Calculated properties

ordered Cd$_{0.25}$Mg$_{0.25}$Zn$_{0.5}$O (space group Amm2, no. 38) by MACE-MPA-0+D3(BJ) (machine-learned potential) → B$_0$ 102 GPa
Ca$_6$AsNSb$_2$ (space group Fm$\bar{3}$m, no. 225) by MACE-MPA-0 (machine-learned potential) → B$_0$ 50 GPa
Pt3PdBiSb7 (space group R3) by MACE-MPA-0 (machine-learned potential) → B$_0$ 87 GPa
GaAlNP (space group P3m1) by PET-MAD-S 1.6 (machine-learned potential) → B$_0$ 118 GPa
Au2InSnBi2 (space group R3m) by SevenNet-0 (machine-learned potential) → B$_0$ 57 GPa
CuGaSSe (space group Cc, no. 9) by PET-OMAD-S (machine-learned potential) → B$_0$ 74 GPa
BaSr$_2$Ti$_2$SnO$_9$ (space group P3m1, no. 156) by rigid-ion Morse (force field) → B$_0$ 162 GPa
ordered Mg$_{0.25}$Cd$_{0.5}$Zn$_{0.25}$Te (space group I$\bar{4}$, no. 82) by DFT (PBEsol) → B$_0$ 42 GPa
CdI2-type H$_2$ZnO$_2$ by MACE-MPA-0+D3(BJ) (machine-learned potential) → B$_0$ 76 GPa
CdPb$_3$Se$_4$ (space group Pm$\bar{3}$m, no. 221) by optB88-vdW → B$_0$ 47 GPa
HgZn$_2$S$_2$Se (space group P3m1, no. 156) by DFT (PBE) → B$_0$ 56 GPa
MgMnMo2N4 (space group P-3m1) by SevenNet-0 (machine-learned potential) → B$_0$ 252 GPa
BaSrZrTiO6 (space group F-43m) by PBE+U → B$_0$ 158 GPa
ordered Cd$_{0.75}$Hg$_{0.25}$S$_{0.25}$Te$_{0.75}$ (space group R3m, no. 160) by r2SCAN meta-GGA → B$_0$ 41 GPa
Bi$_2$InSbTe$_6$ (space group Cm, no. 8) by PET-OMat-S+D3(BJ) (machine-learned potential) → B$_0$ 35 GPa
L12 PdPt$_3$ by DFT (PBE) → B$_0$ 230 GPa
Li$_4$CdP$_2$ (space group R$\bar{3}$m, no. 166) by DFT (PBE) → B$_0$ 34 GPa
rock-salt lutetium monosulfide by PBE+D3(BJ) → B$_0$ 113 GPa
ordered CuGa$_{0.5}$Al$_{0.5}$O$_2$ (space group P$\bar{6}$m2, no. 187) by DFT (PBE) → B$_0$ 159 GPa
MgZn$_2$Si$_2$GeP$_6$ (space group Cm, no. 8) by SevenNet-l3i5 (machine-learned potential) → B$_0$ 59 GPa
Hf$_3$VO$_8$ (space group C2/m, no. 12) by SevenNet-l3i5 (machine-learned potential) → B$_0$ 212 GPa
Ba$_2$CoNiO$_5$ (space group P4/mmm, no. 123) by SevenNet-0 (machine-learned potential) → B$_0$ 101 GPa
Ti$_4$V$_4$Mn$_4$FeCo$_3$ (space group I4mm, no. 107) by SevenNet-0 (machine-learned potential) → B$_0$ 230 GPa
Zr4GeC3 (space group P-43m) by PET-MAD-S 1.6 (machine-learned potential) → B$_0$ 131 GPa
cubic SrNbO$_3$ by MACE-MPA-0 (machine-learned potential) → B$_0$ 172 GPa
In$_2$PN (space group P$\bar{4}$m2, no. 115) by PET-OMAD-S (machine-learned potential) → B$_0$ 91 GPa
Ti$_3$TaNb$_2$C$_6$ (space group P2/m, no. 10) by PET-OMAD-S (machine-learned potential) → B$_0$ 256 GPa
MgAl4 (space group P-1) by EAM (force field) (remark: doubtful) → B$_0$ 73 GPa
VWTa2Ge2Si6 (space group I4mm) by MACE-MPA-0 (machine-learned potential) → B$_0$ 177 GPa
indium(III) antimonide (InSb) by revPBE+D3(BJ) → B$_0$ 45 GPa; vs expt.: bulk modulus = 47.3 GPa
ordered Al$_{0.2}$In$_{0.6}$Ga$_{0.2}$P$_{0.6}$As$_{0.4}$ (space group Pm, no. 6) by MACE-MPA-0 (machine-learned potential) → B$_0$ 66 GPa
chalcopyrite silver indium telluride by SevenNet-l3i5 (machine-learned potential) → B$_0$ 35 GPa; vs expt.: bulk modulus = 34.01 GPa (powder)